First-principles data

Calculations on TaW4Mo3 intermetallic [Cmmm] with PBE yield a DOS within ~0.2 eV of E_F of 0.461 states/eV per atom.
Calculations on LaY intermetallic [P-6m2] (+3.6% (0001) biaxial strain) with PBEsol (remark: doubtful) yield a DOS within ~0.2 eV of E_F of 1.899 states/eV per atom and a strain-induced change in total energy of 16.29 meV atom⁻¹.
With LDA, we obtain for zinc-blende iron mononitride ((001)-plane biaxial strain: +1.5%, cell clamped out of plane) a DOS within ~0.2 eV of E_F of 0.656 states/eV per atom, an average band velocity magnitude at E_F of 3.663 10⁵ m/s, a strain-induced change in total energy of 8.309 meV atom⁻¹ and a direction-averaged in-plane stress σ_ip (positive for tension) of 9.529 GPa.
Calculations on Cu3Ni intermetallic [Pm-3m] with PW91 yield a DOS within ~0.2 eV of E_F of 0.520 states/eV per atom and an average band velocity magnitude at E_F of 4.923 10⁵ m/s.
With PBEsol, we obtain for MgHg [R-3m] a DOS within ~0.2 eV of E_F of 0.377 states/eV per atom and an average band velocity magnitude at E_F of 11.42 10⁵ m/s.
With PBE, we obtain for NiAs-type iron monosulfide (at the lattice parameters of FeSe) a DOS within ~0.2 eV of E_F of 1.291 states/eV per atom, an average band velocity magnitude at E_F of 2.326 10⁵ m/s, a spin polarization around the Fermi energy of -43.32 % and a highest spin magnetic moment among all atomic sites of 2.822 Bohr magnetons. As measured, unstrained FeS (NiAs type, P63/mmc) has an ordered moment of 4 μB (for Fe).
With r2SCAN, we obtain for NiAs-type PtSb (starting from the P63/mmc structure) a DOS within ~0.2 eV of E_F of 0.432 states/eV per atom and an average band velocity magnitude at E_F of 8.119 10⁵ m/s.
Calculations on BiGaN2 (bismuth gallium nitride) [R-3m] with optB88-vdW yield a DOS within ~0.2 eV of E_F of 0.064 states/eV per atom, a modulus of rigidity (Hill average) of 44.63 GPa, a Young's modulus E in the Hill approximation of 120.9 GPa, an elastic constant C11 of 199.6 GPa, an elastic constant C12 of 116.5 GPa and an elastic constant C13 of 87.36 GPa.
With GFN1-xTB (tight binding), we obtain for NbMoSSe3 [P3m1] (remark: doubtful: it relaxed to a cell whose proportions differ from the given one's by over 8%) a DOS within ~0.2 eV of E_F of 0.778 states/eV per atom.
With PW91, we obtain for CrAu4 intermetallic [I4/m] a DOS within ~0.2 eV of E_F of 0.487 states/eV per atom, a spin polarization around the Fermi energy of 27.26 % and a highest spin magnetic moment among all atomic sites of 3.347 Bohr magnetons. Experimentally, it has an ordered moment of 3.2 μB (Au4X structure, for Cr, literature magnetic measurement).
With r2SCAN, we obtain for Nb2CN [P4/mmm] (+4.5% uniaxial strain parallel to [100]) a DOS within ~0.2 eV of E_F of 0.445 states/eV per atom, an average band velocity magnitude at E_F of 7.889 10⁵ m/s, a strain-induced change in total energy of 27.00 meV atom⁻¹ and an axial stress under uniaxial loading (tensile positive) of 16.12 GPa.
Calculations on Co3NiSi4 [R3] with SCAN yield a DOS within ~0.2 eV of E_F of 0.385 states/eV per atom.
Calculations on YCo3B2 (yttrium cobalt boride) [P6/mmm] with LDA yield a DOS within ~0.2 eV of E_F of 0.546 states/eV per atom.
With LDA, we obtain for 2H-TaS2 [P63/mmc] a DOS within ~0.2 eV of E_F of 0.757 states/eV per atom.
With PBE, we obtain for Au4In3Sn intermetallic [Pmm2] (+3% (010) biaxial strain) (remark: doubtful: the k-mesh, or the interpolation on it, may be too coarse) a DOS within ~0.2 eV of E_F of 0.330 states/eV per atom.
With PBE+D3, we obtain for Na2Cl3 [R-3c] a DOS within ~0.2 eV of E_F of 0.763 states/eV per atom.
With r2SCAN, we obtain for NbSSe [R3m] (+0.8% (0001) biaxial strain) a DOS within ~0.2 eV of E_F of 0.883 states/eV per atom and an average band velocity magnitude at E_F of 2.304 10⁵ m/s.
With r2SCAN, we obtain for AuCuSn2 intermetallic [P-3m1] (+1.6% (0001) biaxial strain) a DOS within ~0.2 eV of E_F of 0.327 states/eV per atom and an average band velocity magnitude at E_F of 11.52 10⁵ m/s.
Calculations on Zn3SeTe2 [I4/mmm] with PBEsol yield a DOS within ~0.2 eV of E_F of 0.406 states/eV per atom.
With LDA, we obtain for CoAuNi2Si4 [Pm] (-3% biaxial strain in the (001) plane, other dimensions held) a DOS within ~0.2 eV of E_F of 0.291 states/eV per atom.
Calculations on B2 CaCd [Pm-3m] with PBE yield a DOS within ~0.2 eV of E_F of 0.678 states/eV per atom and an average band velocity magnitude at E_F of 6.867 10⁵ m/s.
Calculations on AuB3O6 [C2] (on the lattice of LaB3O6) with PBE yield a DOS within ~0.2 eV of E_F of 0.417 states/eV per atom.
Calculations on CrFeHgZn [P4mm] (at 8 GPa) with PBE (remark: not the ground state) yield a DOS within ~0.2 eV of E_F of 0.783 states/eV per atom, an average band velocity magnitude at E_F of 2.188 10⁵ m/s, a spin polarization around the Fermi energy of -44.41 % and a highest spin magnetic moment among all atomic sites of 2.716 Bohr magnetons.
Calculations on NbWMo2 intermetallic [Pm] (+1.5% (001) biaxial strain) with PBEsol yield a DOS within ~0.2 eV of E_F of 0.440 states/eV per atom.
With PBEsol, we obtain for LiCo4PBi2 [P4/mmm] a DOS within ~0.2 eV of E_F of 1.117 states/eV per atom.
Calculations on AuSn8Sb (gold tin antimonide) [C222] with PBEsol yield a DOS within ~0.2 eV of E_F of 0.471 states/eV per atom.
Calculations on HfRuNiSi2 (hafnium ruthenium nickel silicide) [I-4m2] with PBE yield a DOS within ~0.2 eV of E_F of 0.477 states/eV per atom, a Drude plasma energy ħω_p averaged over directions of 4.526 eV, an intraband plasma frequency ω_p (E ∥ ab) of 3.861 eV, an ω_p ∥ c of 5.623 eV, an orientation-averaged ρλ product of 12.80 10⁻¹⁶ Ω m² and a product of resistivity and electron mean free path in the ab plane of 16.38 10⁻¹⁶ Ω m².
With r2SCAN, we obtain for CrMoB8 (chromium molybdenum boride) [C2/m] (at the lattice parameters of CrMnB8) a DOS within ~0.2 eV of E_F of 0.103 states/eV per atom.
With WC+SOC, we obtain for CoPtSi4 [P4/mmm] a DOS within ~0.2 eV of E_F of 0.216 states/eV per atom.
Calculations on SrCaRuO4 (strontium calcium ruthenium oxide) [I4mm] with r2SCAN yield a DOS within ~0.2 eV of E_F of 0.447 states/eV per atom.
Calculations on bismuth antimonide [F-43m] with PBEsol yield a DOS within ~0.2 eV of E_F of 0.504 states/eV per atom and an average band velocity magnitude at E_F of 5.729 10⁵ m/s.
With LDA, we obtain for WZrC2 [R-3m] (on the lattice of WTiC2) a DOS within ~0.2 eV of E_F of 0.251 states/eV per atom and an average band velocity magnitude at E_F of 6.872 10⁵ m/s.